MnAlSn [I4mm] | WC | volume 15.2 Å³/atom
In4As2PSb [I-4], +1% biaxial strain in the (001) plane | PBEsol | lowest optical phonon at the zone centre (negative if imaginary) 48.15 cm⁻¹
Fe2O3 [R-3c] | HSE06 (remark: doubtful: the run may have ended in a false, metastable or unconverged electronic or spin state; without LO-TO splitting) | highest zone-center phonon 729 cm-1 [experiment: highest zone-centre phonon 610 cm⁻¹ (corundum-type alpha, powder, Raman spectroscopy)]
BaLa2Hg3 [P4/mmm] | PET-OMAD-S (machine-learned potential) (remark: without LO-TO splitting) | highest zone-center phonon 90 cm-1
Na3Ag2AuCl6 [C2/m] | PBEsol | density 3.510 g/cm³ | mean distance to the nearest neighbour 2.406 Å | lattice constant a 7.163 Å | lattice constant b 12.34 Å | lattice constant c 7.758 Å | β of the conventional cell 106.6 °
Nb2W3Al [R-3m] | PET-OMat-S (machine-learned potential) | elastic constant C44 90.49 GPa | Poisson's ratio (Hill average) 0.293 | longitudinal speed of sound in a polycrystal 5.305 km/s | transverse speed of sound in a polycrystal 2.868 km/s | elastic Debye temperature 369.4 K
Cs2ZnGeCl6 [Fm-3m] | r²SCAN (remark: doubtful: the cell's symmetry or starting geometry may have kept it from a lower structure) | hole mass (harmonic mean over directions) 0.664 m_e
Cs3RbNa2Sb2 [P3m1] | SG4 (remark: doubtful) | hole mass (harmonic mean over directions) 0.811 m_e
Ga [R-3m], external pressure of 1 GPa | r²SCAN | lattice constant a 6.957 Å | density 5.441 g/cm³ | mean distance to the nearest neighbour 2.504 Å | shortest distance from Ga to its first shell of neighbours 2.395 Å | longest distance from Ga to its first shell of neighbours 2.667 Å | change in volume -1.793 % [experiment: Ga (face-centred orthorhombic, Cmce) at ambient pressure: density 5.91 g/cm³ (293 K)]
CaMg5P4 [P-3m1], (0001) in-plane biaxial strain of +0.8% | SevenNet-l3i5+D3(BJ) (machine-learned potential) | energy relative to the unstrained cell 1.069 meV/atom | mean in-plane stress, positive in tension 1.065 GPa
NaSnBr3 [Cmc21], +1.5% biaxial strain in the (010) plane | rVV10 (remark: without LO-TO splitting) | highest zone-center phonon 176 cm-1
CaSr2As2 [P-3m1] | HSE06 | calculated smallest direct gap 1.223 eV
MgC2 [P6/mmm], at the lattice parameters of MgB2 | LAK | density of states within about 0.2 eV of the Fermi level 0.400 states/eV per atom | mean Fermi velocity 7.681 10⁵ m/s
Ta2WSi6 [C222] | r²SCAN (remark: without LO-TO splitting) | highest zone-center phonon 431 cm-1
Zr3Pt3Ge2C [I-4m2] | PBEsol | bulk modulus 161 GPa
TiWB2 [Amm2] | r²SCAN | resistivity at 300 K 12.5 μΩ cm
Rb2NaCaF6 [Fm-3m] | HISS | volume 17.7 Å³/atom
PbSi3Ge4 [R3m], -1.5% biaxial strain in the (0001) plane | v2-sregTM | calculated band gap 0.00 eV
Fe3PdO [Pm-3m], at the lattice parameters of Fe3PdN | optB86b-vdW+SOC | magnetic moment 1.57 μB/atom
InGaP2 [Cmmm] | r2SCAN+D3(BJ)-ATM | static dielectric constant 11.2
Mg2LaYNi4Ga4 [C2/m] | HSE06 | volume 17.5 Å³/atom
two-layer pseudowollastonite (CaSiO3) [C2/c], +1% biaxial strain in the (001) plane | r²SCAN | static dielectric constant 9.4 [experiment: unstrained CaSiO3 (α, C2/c): static permittivity 6.82 (ceramic, at microwave frequency)]
GeSi10C [P3m1] | r2SCAN+SOC | volume 18.7 Å³/atom
Zr2NiIn [P4/mmm] | r²SCAN | volume 19.0 Å³/atom
BaSbAsO6 [P312] | OFR2 | volume 14.7 Å³/atom
BaHfIrAl [F-43m] | BLYP (remark: doubtful: it includes the strain energy of another functional's geometry) | formation energy 0.08 eV/atom
K2CdSnS4 [I-4], external pressure of 2 GPa | PET-OMat-S+D3(BJ) (machine-learned potential) | volume 26.0 Å³/atom
RbCuSe [P-6m2] | vdW-DF | formation energy -0.79 eV/atom
A-type Y2O3 [P-3m1] | LDA (remark: without LO-TO splitting) | highest zone-center phonon 526 cm-1 [experiment: Y2O3 (Ia-3): highest zone-centre phonon 592 cm⁻¹ (powder, Raman)]
Zr2SnN [R-3m] | mBEEF | formation energy -1.15 eV/atom
RbI2 [I4/mmm] | HSE06 | calculated band gap 2.70 eV
CdZn4O5 [I4/mmm] | OFR2 (remark: doubtful: it includes the strain energy of another functional's geometry) | formation energy -1.29 eV/atom